{"compound": "intermetallic V₅NiPd₄", "space_group": "P4/mmm, tetragonal", "method": "DFT (r2SCAN)", "largest sphere-integrated spin magnetisation [μ_B]": 1.30}
{"compound": "tungsten chromium manganese boride W₂CrMn₅B₂", "space_group": "P4/mbm, tetragonal", "method": "DFT (r2SCAN)", "largest sphere-integrated spin magnetisation [μ_B]": 2.41, "average spin splitting within 1 eV below the valence band maximum [eV]": 0.027, "splitting between spin-up and spin-down bands averaged over the bottom 1 eV of empty states [eV]": 0.024}
{"compound": "ZnV₄C₂Sb", "space_group": "P6̄m2, hexagonal", "method": "DFT (r2SCAN)", "largest sphere-integrated spin magnetisation [μ_B]": 0.67}
{"compound": "manganese vanadium oxide MnVO₄", "space_group": "Cm, monoclinic", "method": "r2SCAN+U", "largest sphere-integrated spin magnetisation [μ_B]": 3.37, "energy difference E_non-AM − E_AM between the most stable non-altermagnetic and altermagnetic orders [meV per magnetic atom]": -49}
{"compound": "MnNi3Al4", "space_group": "Pmmm", "method": "DFT (r2SCAN)", "largest sphere-integrated spin magnetisation [μ_B]": 2.76}
{"compound": "La3CdFe4O12", "space_group": "Pm", "method": "r2SCAN+U", "largest sphere-integrated spin magnetisation [μ_B]": 3.80, "energy difference E_non-AM − E_AM between the most stable non-altermagnetic and altermagnetic orders [meV per magnetic atom]": -28}
{"compound": "CrAsO₄", "space_group": "I4₁md, tetragonal", "method": "r2SCAN+U", "largest sphere-integrated spin magnetisation [μ_B]": 2.35, "energy difference E_non-AM − E_AM between the most stable non-altermagnetic and altermagnetic orders [meV per magnetic atom]": -1.0}
{"compound": "Mn2Cu3Ge", "space_group": "P63/mmc", "method": "DFT (r2SCAN)", "largest sphere-integrated spin magnetisation [μ_B]": 4.10, "energy difference E_non-AM − E_AM between the most stable non-altermagnetic and altermagnetic orders [meV per magnetic atom]": -70}
{"compound": "magnesium chromium fluoride MgCrF₆", "space_group": "P312, trigonal", "method": "r2SCAN+U", "largest sphere-integrated spin magnetisation [μ_B]": 1.64}
{"compound": "rubidium potassium silver fluoride RbKAgF₆", "space_group": "Cm, monoclinic", "method": "DFT (r2SCAN)", "largest sphere-integrated spin magnetisation [μ_B]": 0.37}
{"compound": "Mn₃Se₂S₂", "space_group": "P1̄, triclinic", "method": "DFT (r2SCAN)", "largest sphere-integrated spin magnetisation [μ_B]": 4.09}
{"compound": "intermetallic TiCo₃Ga₂", "space_group": "P3̄m1, trigonal", "method": "DFT (r2SCAN)", "largest sphere-integrated spin magnetisation [μ_B]": 1.11}
{"compound": "Na2PuHfS4", "space_group": "P2/m", "method": "DFT (r2SCAN)", "largest sphere-integrated spin magnetisation [μ_B]": 4.89}
{"compound": "FeRuRh6", "space_group": "P4/mmm", "method": "DFT (r2SCAN)", "largest sphere-integrated spin magnetisation [μ_B]": 3.38}
{"compound": "intermetallic MnPt₄Zn₃", "space_group": "I4/mmm, tetragonal", "method": "DFT (r2SCAN)", "largest sphere-integrated spin magnetisation [μ_B]": 4.03}
{"compound": "francium nickel chromium sulfide Fr₂NiCrS₄", "space_group": "P1̄, triclinic", "method": "r2SCAN+rVV10", "largest sphere-integrated spin magnetisation [μ_B]": 1.82}
{"compound": "intermetallic Ti₆MnIn₂", "space_group": "P6̄2m, hexagonal", "method": "DFT (r2SCAN)", "largest sphere-integrated spin magnetisation [μ_B]": 2.33}
{"compound": "MnSnGeCl6", "space_group": "P-31c", "method": "r2SCAN+U+rVV10", "largest sphere-integrated spin magnetisation [μ_B]": 4.49}
{"compound": "intermetallic CrPd₆Cu₅", "space_group": "Cmmm, orthorhombic", "method": "DFT (r2SCAN)", "largest sphere-integrated spin magnetisation [μ_B]": 3.17}
{"compound": "α-FeSO₄", "method": "r2SCAN+U", "largest sphere-integrated spin magnetisation [μ_B]": 3.46, "experiment": "ordered moment = 4.1 μB (CrVO4 type, for Fe)"}
{"compound": "zirconium iron cobalt germanide ZrFeCoGe₂", "space_group": "I4̄m2, tetragonal", "method": "DFT (r2SCAN)", "largest sphere-integrated spin magnetisation [μ_B]": 2.75}
{"compound": "ScZrCoNi", "space_group": "F-43m", "method": "DFT (r2SCAN)", "largest sphere-integrated spin magnetisation [μ_B]": 1.45}
{"compound": "strontium cobalt arsenide SrCo₂As₂", "space_group": "I4/mmm, tetragonal", "method": "DFT (r2SCAN)", "largest sphere-integrated spin magnetisation [μ_B]": 1.08}
{"compound": "BiCrO3", "space_group": "R3c", "method": "r2SCAN+U", "largest sphere-integrated spin magnetisation [μ_B]": 2.40, "average spin splitting within 1 eV below the valence band maximum [eV]": 0.050, "splitting between spin-up and spin-down bands averaged over the bottom 1 eV of empty states [eV]": 0.026, "energy difference E_non-AM − E_AM between the most stable non-altermagnetic and altermagnetic orders [meV per magnetic atom]": 3.9, "experiment": "BiCrO3 (C2/c): ordered moment = 2.55 μB (for Cr, by neutron diffraction)"}
{"compound": "Ba2Mn3As2O2", "space_group": "I4/mmm", "method": "DFT (r2SCAN)", "largest sphere-integrated spin magnetisation [μ_B]": 3.96}
{"compound": "titanium gallium silicide Ti₈GaSi₂", "space_group": "C2/m, monoclinic", "method": "DFT (r2SCAN)", "largest sphere-integrated spin magnetisation [μ_B]": 0.67}
{"compound": "intermetallic Nb₅VSn₂", "space_group": "P4̄m2, tetragonal", "method": "DFT (r2SCAN)", "largest sphere-integrated spin magnetisation [μ_B]": 1.57}
{"compound": "B1 MnO", "method": "r2SCAN+U", "largest sphere-integrated spin magnetisation [μ_B]": 4.25, "experiment": "ordered moment = 4.58 μB (for Mn)"}
{"compound": "vanadium iron gallium carbide VFeGaC", "space_group": "P3̄m1, trigonal", "method": "DFT (r2SCAN)", "largest sphere-integrated spin magnetisation [μ_B]": 1.90}
{"compound": "Cs₂Br₅Cl₁₂", "space_group": "C2/m, monoclinic", "method": "r2SCAN+rVV10", "largest sphere-integrated spin magnetisation [μ_B]": 0.21}
{"compound": "yttrium manganese silicide YMnSi", "space_group": "P4/nmm, tetragonal", "method": "DFT (r2SCAN)", "largest sphere-integrated spin magnetisation [μ_B]": 3.59}
{"compound": "rubidium lead plutonium oxide Rb₂PbPuO₆", "space_group": "R3̄m, rhombohedral", "method": "DFT (r2SCAN)", "largest sphere-integrated spin magnetisation [μ_B]": 1.24}